1. AuAlSeS [P2]: SevenNet-0 (machine-learned potential) bulk elastic modulus 62 GPa
2. trigonal Ti2VSiC4 [P3m1, #156], uniaxial strain ∥ [11-20]: -1.5%, transverse dimensions constant: PBEsol (remark: without LO-TO splitting) highest Γ-point phonon frequency 790 cm-1
3. monoclinic CoPtAl2 intermetallic [P2_1, #4]: PBEsol+SOC net spin moment 0.16 μ_B/atom
4. zincblende BeSe, +0.8% (110) biaxial strain: LDA energy difference ΔE with respect to the unstrained lattice 1.101 meV atom⁻¹, average in-plane normal stress (+ tensile, − compressive) 1.483 GPa
5. orthorhombic PdAgO2 (palladium silver oxide) [Pmmm, #47], +2% biaxial (001) strain at constant perpendicular cell length: MACE-MPA-0 (machine-learned potential) lowest zone-center optical phonon frequency (negative if imaginary) 98.39 cm-1
6. orthorhombic RbLi2F3 (rubidium lithium fluoride) [Immm, #71]: RPA@r²SCAN (remark: doubtful: it includes the strain energy of another functional's geometry) formation energy per atom -3.05 eV/atom
7. orthorhombic FeC2 (iron carbide) [Pmmn, #59]: PBEsol volume 7.3 Å3/atom
8. tetragonal AlIn2AsSb2 [I-4m2, #119]: TASK computed lowest direct bandgap 0.984 eV
9. NaGeO6I [P312], -3% biaxial strain in the (0001) plane, other dimensions held: r²SCAN lowest zone-center optical phonon frequency (negative if imaginary) 165.7 cm-1
10. rhombohedral BiKSSe [R3m, #160]: PBEsol me* 0.20 mₑ
11. Y2HfZrN2O4 [C2]: PBEsol (remark: without LO-TO splitting) highest Γ-point phonon frequency 830 cm-1
12. Pt2Cu [P63/mmc]: PBEsol bulk resistivity at room temperature 6.3 μΩ cm
13. orthorhombic Ba2P (barium phosphide) [Pnnm, #58]: PET-OMat-S (machine-learned potential) volume 46.2 Å3/atom
14. HfGeS [P4/nmm]: PBEsol volume 16.9 Å3/atom [experimental value: volume = 17.25 Å³/atom (diffraction)]
15. tetragonal Au4Al intermetallic [I4/m, #87]: HISS volume 16.8 Å3/atom [experimental value: Au4Al (P213): volume = 16.59 Å³/atom (diffraction)]
16. zincblende Si0.5Ge0.5: WC volume 21.4 Å3/atom
17. rhombohedral Cu2SnCl6 (copper tin chloride) [R3, #146], +1.5% (0001) biaxial strain: PBEsol computed electronic band gap 0.74 eV
18. K2TiTaO6 [Fm-3m]: r²SCAN ρ_calc 5.389 g/cc, avg. NN distance rNN 2.138 angstrom, a-axis lattice constant 7.920 angstrom, mean distance between the titanium site and the 6 closest atoms 1.970 angstrom
19. hexagonal Ti3N (titanium nitride) [P6_322, #182]: LDA volume 13.1 Å3/atom
20. cubic ordered PtAl0.25Ga0.75Ge [P-43m, #215], uniaxial strain ∥ [001]: +2%, transverse dimensions constant: r²SCAN D(E) averaged from about 0.4 eV below to about 0.4 eV above EF 0.298 states/eV per atom, energy difference ΔE with respect to the unstrained lattice 3.314 meV atom⁻¹, uniaxial stress (tension positive) 3.014 GPa
21. trigonal GaGeIO6 [P312, #149], using the GaPbIO6 cell parameters: HSE06 computed lowest direct bandgap 3.408 eV
22. orthorhombic W2IrCu intermetallic [Fmmm, #69]: r²SCAN D(E) averaged from about 0.4 eV below to about 0.4 eV above EF 0.883 states/eV per atom
23. tetragonal RuAl intermetallic [P4/mmm, #123]: OFR2 formation energy per atom -0.64 eV/atom [experimental value: RuAl (Pm-3m): formation enthalpy = -124.1 kJ/mol (powder, direct synthesis calorimetry)]
24. HfPd6Zn [P4/mmm]: PET-OMat-S (machine-learned potential) lowest zone-center optical phonon frequency (negative if imaginary) 92.58 cm-1